Crystal  Symmetry  System  lab value  Functional  Remark  Result
wurtzite Ga0.75Sc0.25N doped with 8.33% Gd on the cation sites  -  zero stress, one Ga32Sc12Gd4N48 special quasirandom structure (SQS)  -  HSE06  not checked against measurements  a-axis lattice parameter 3.335 angstrom; lattice constant c 5.226 angstrom
Al0.75Sc0.25N in the flat-layer P6_3/mmc-type hexagonal structure (planarity imposed), with Zn on 8.33% and Si on 8.33% of cation sites  -  zero stress, one Al28Sc12Si4Zn4N48 special quasirandom structure (SQS)  -  r2SCAN  not checked against measurements  a-axis lattice parameter 3.393 angstrom; lattice constant c 4.286 angstrom
vacancy-compensated layered hexagonal Al0.75Sc0.25N (buckling fixed at zero, 12.5 cation% Mg, 4.17% of N sites vacant)  -  zero stress, one Al30Sc12Mg6N46 special quasirandom structure (SQS)  -  PBEsol  not checked against measurements  a-axis lattice parameter 3.440 angstrom; lattice constant c 4.266 angstrom
LaRh3Si2  P6/mmm  -  -  PBEsol  the lattice has imaginary phonons at 295 K in one or more functionals  a-axis length 5.5689 angstrom; lattice parameter c 3.639 angstrom
GaN, layered hexagonal, buckling suppressed by constraint, La dopant on 16.7% of cation sites  -  film constrained in plane to the (0001) net of the wurtzite phase, equibiaxial strain +3%, alloy modeled by one Ga40La8N48 SQS  -  LDA  not checked against measurements  a-axis lattice parameter 3.384 angstrom; lattice constant c 5.020 angstrom
polar orthorhombic (Pca21) HfO2 with Sr on 6.25% of the cation sites and compensating vacancies on 3.12% of the O sites, with the dopants filling adjacent cation planes in turn, normal to the polar phase's b axis  -  stress-free, Hf30Sr2O62 cell  -  LDA  not checked against measurements  a-axis lattice parameter 5.204 angstrom; b-axis lattice parameter 4.983 angstrom; lattice constant c 5.045 angstrom
Fe  No. 229  -  a = 2.87 Å (α)  PBEsol  -  a-axis length 2.788 angstrom
AlN, layered hexagonal, buckling suppressed by constraint, Sc dopant on 41.7% of cation sites  -  film constrained in plane to the (0001) net of the wurtzite phase, equibiaxial strain +1%, alloy modeled by one Al28Sc20N48 SQS  -  LDA  not checked against measurements  a-axis lattice parameter 3.335 angstrom; lattice constant c 4.358 angstrom
(Mg, Hf)-codoped w-GaN with Mg on 8.33% and Hf on 8.33% of cation sites  -  zero stress, one Ga40Mg4Hf4N48 special quasirandom structure (SQS)  -  HSE06  not checked against measurements  a-axis lattice parameter 3.237 angstrom; lattice constant c 5.194 angstrom
rock-salt LaS  -  -  a = 5.84 Å (rock-salt)  PBEsol  without dispersion, so weakly bound layers or chains may lie too far apart  a-axis length 5.807 angstrom
NaCl-type ZrP  -  -  a = 5.27 Å (NaCl type)  PBEsol  -  a-axis length 5.2346 angstrom
1T-Nb2CS2  -  -  a = 3.269, c = 8.547 Å (diffraction)  r2SCAN  without dispersion, so weakly bound layers or chains may lie too far apart  a-axis length 3.290 angstrom; lattice parameter c 8.874 angstrom
zinc blende ZnO with Be on 8.33% of the cation sites  -  stress-free, one quasi-random Zn44Be4O48 cell  -  r²SCAN+rVV10  not checked against measurements  a-axis lattice parameter 4.472 angstrom
defective CaTiO3 in the perovskite structure with 1 O vacancy and 1 Ti-site Mg per 8 f.u.  -  most stable configuration found, fully relaxed, P1 symmetry, pseudocubic a ≤ b ≤ c  -  LDA  not checked against measurements  cell length a 3.765 angstrom; unit cell parameter b 3.780 angstrom; lattice parameter c 3.780 angstrom; V/f.u. 53.78 Å3; average bond angle at the anions bridging octahedra 152.9 degrees; max. cell-angle deviation from 90° 1.3 degrees
wurtzite AlN with Zn on 16.7% of the cation sites and Ge on 16.7% of the cation sites  -  stress-free, one quasi-random Al32Zn8Ge8N48 cell  -  r2SCAN  not checked against measurements  a-axis lattice parameter 3.134 angstrom; lattice constant c 5.066 angstrom
wurtzite Al0.75Sc0.25N doped with Hf (6.25% of cation sites), charge-compensated by cation vacancies (2.08% of cation sites)  -  (0001) growth plane, 0% biaxial strain, disorder represented by a single quasi-random Al32Sc12Hf3N48 supercell  -  PBEsol  not checked against measurements  a-axis lattice parameter 3.282 angstrom; lattice constant c 4.902 angstrom